Computed values

| formula | space group | case | measured | theory | computed electronic band gap [eV] |
|---|---|---|---|---|---|
| BaTi2O5 (barium dititanate) | No. 12 | +3% biaxial strain in the (001) plane | unstrained BaTi2O5 (C2): band gap 3.4 eV (single crystal, optical absorption edge) | HSE03 | 2.78 |